DFT results

GeSn2Zn3O6 (space group P4mm) was studied in HSE06, where its calculated E_gap equals 2.28 eV.

Ca2In6Cd (space group P-3m1) (on the lattice of Sr2In6Cd) was studied in OFR2, where its near-Fermi-level density of states (DOS, window half-width ≈ 0.2 eV) equals 0.408 states/eV per atom.

tetragonal Cr8TiTaHf2 (space group P-4m2) was studied in r²SCAN, where its near-Fermi-level density of states (DOS, window half-width ≈ 0.4 eV) equals 0.563 states/eV per atom, its arithmetic mean of the Voigt and Reuss shear moduli equals 83.71 GPa, its Hill Young's modulus EH equals 222.6 GPa, its C11 equals 334.8 GPa, its C12 equals 149.1 GPa and its C13 equals 170.4 GPa.

Within HSE06, tetragonal Mo3Ti5 (space group P4/mmm) is found to have a near-Fermi-level density of states (DOS, window half-width ≈ 0.4 eV) of 0.969 states/eV per atom.

monoclinic SnSi4C5 (space group Cm) was studied in PET-OMat-S (machine-learned potential), where its elastic-constant Debye temperature TD equals 875.8 K.

monoclinic Ir3Ba2O8 (space group C2/m) was studied in MACE-MPA-0 (machine-learned potential), where its arithmetic mean of the Voigt and Reuss shear moduli equals 25.79 GPa, its Hill Young's modulus EH equals 71.27 GPa, its Poisson's ratio νH in the Hill approximation equals 0.382, its longitudinal sound speed in the polycrystalline material equals 4.107 km s⁻¹, its speed of sound (shear waves, polycrystal) equals 1.795 km s⁻¹ and its elastic-constant Debye temperature TD equals 241.4 K.

rhombohedral Pb2HgBa4 (space group R-3m) was studied in HSE06, where its calculated minimum direct band gap equals 0.734 eV.

Within MACE-MPA-0 (machine-learned potential), YAlCu2O2Se2 (space group P4mm) is found to have an average volume per atom of 16.4 Å³/atom.

ScNiSb (space group F-43m) (on the lattice of LuNiSb) was studied in r2SCANh, where its calculated E_gap equals 0.63 eV. Experiment gives unstrained ScNiSb (F-43m) a band gap of 0.38 eV (Arrhenius fit of resistivity).

Within PET-OMAD-S+D3(BJ) (machine-learned potential), C22F14 (space group C2/m) (at 8 GPa) is found to have a lowest optical phonon frequency at Γ (imaginary shown as negative) of 31.16 cm⁻¹.

Within GGA-PBEsol, CrWPt6 (space group P-6m2) is found to have a bulk elastic modulus of 283 GPa.

Within HSE06, tetragonal LiPt3Sr2As4 (space group P-4m2) is found to have a near-Fermi-level density of states (DOS, window half-width ≈ 0.2 eV) of 0.270 states/eV per atom.